DFT results

crystal & symmetry & case & theory & remark & result & expt. \\
\hline
aluminum nitride (AlN) & - & - & GGA-PBEsol & without LO-TO splitting & highest-frequency Γ mode without LO–TO splitting 716 cm⁻¹ & AlN (F-43m): highest zone-centre phonon 646 cm⁻¹ (film, infrared spectroscopic ellipsometry) \\
ZrSiC2 & P3m1, trigonal & P3m1-type order, 12% pairs of dissimilar atoms & GGA-PBEsol & - & total energy with respect to the P63mc-ordered phase -68.49 meV per atom & - \\
Co3Pd2Si10 & C2/m, monoclinic & - & MACE-MPA-0 (machine-learned potential) & - & volume 14 Å^3/atom & - \\
Mn2NiV6O18 & P-1 & - & r²SCAN & - & magnetic moment 0.4 Bohr magnetons per atom & - \\
AlPN2 & P3m1, trigonal & - & PBE+D3(BJ) & - & volume 11 Å^3/atom & - \\
GeSi5 & Pm, monoclinic & - & GGA-PBEsol & - & lattice parameter a 6.695 angstrom; b 3.870 angstrom; unit-cell edge length c 9.470 angstrom; ρ_calc 2.884 g/cm3; nearest-neighbor distance averaged over all atoms 2.359 angstrom; conventional unit-cell parameter β 90.03 ° & - \\
ZrSnAs2I2 & P2/m, monoclinic & (100) in-plane biaxial strain of +3%, no out-of-plane cell relaxation & PBE+D3(BJ) & - & nearest-neighbor distance averaged over all atoms 2.793 angstrom; shortest center-to-vertex distance in the Zr coordination polyhedron 2.721 angstrom; maximum first-shell bond length around zirconium 2.932 angstrom & - \\
α-boron & - & under uniaxial strain of -1.5% in the [1-100] direction & GGA-PBEsol & - & volume 7 Å^3/atom & unstrained B (R-3m): volume 7.32 Å³/atom (diffraction) \\
CaMgFeH6 & F-43m & +1.5% biaxial strain in the (110) plane & LDA & - & volume 8 Å^3/atom & - \\
Sn2Ge3Si3 & P3m1 & - & GGA-PBEsol & - & formation energy per atom 0.1 eV atom⁻¹ & - \\
KNi2PBr & I4mm & at 4 GPa & GGA-PBE & - & lattice parameter a 3.607 angstrom; unit-cell edge length c 14.50 angstrom; ρ_calc 4.707 g/cm3; nearest-neighbor distance averaged over all atoms 2.499 angstrom; shortest center-to-vertex distance in the Ni coordination polyhedron 2.175 angstrom; maximum first-shell bond length around nickel 2.175 angstrom & - \\
LiNbO3-type manganese titanate & - & at 8 GPa & HSEsol & - & computed band gap Eg 2.9 eV & - \\